{"compound": "VTiHfN3", "space_group": "P3m1", "method": "DFT-PBE", "formation enthalpy [eV atom⁻¹]": -1.5}
{"compound": "SrNi2BiP", "space_group": "I4mm", "method": "DFT-r2SCAN", "formation enthalpy [eV atom⁻¹]": -0.6}
{"compound": "TaWGe", "space_group": "P3m1", "method": "DFT-PBE", "formation enthalpy [eV atom⁻¹]": 0.3}
{"compound": "TiHf3O8", "space_group": "P-4m2", "method": "DFT-PBEsol", "formation enthalpy [eV atom⁻¹]": -3.4}
{"compound": "RuCu2Al", "space_group": "Fm-3m", "method": "MACE-MPA-0 (machine-learned potential)", "formation enthalpy [eV atom⁻¹]": 0.0}
{"compound": "Zr2LaKO6", "space_group": "P4/mmm", "method": "vdW-DF", "remark": "doubtful: it includes the strain energy of another functional's geometry", "formation enthalpy [eV atom⁻¹]": -3.4}
{"compound": "GaCuO2", "space_group": "R3m", "method": "DFT-PBE", "remark": "doubtful: it includes the strain energy of another functional's geometry", "formation enthalpy [eV atom⁻¹]": -1.0}
{"compound": "α-Si3N4", "space_group": "P31c", "experimental value": "formation enthalpy -828.7 kJ/mol (powder, 298.15 K, fluorine combustion calorimetry)", "method": "DFT-PBE", "remark": "doubtful: it includes the strain energy of another functional's geometry", "formation enthalpy [eV atom⁻¹]": -1.2}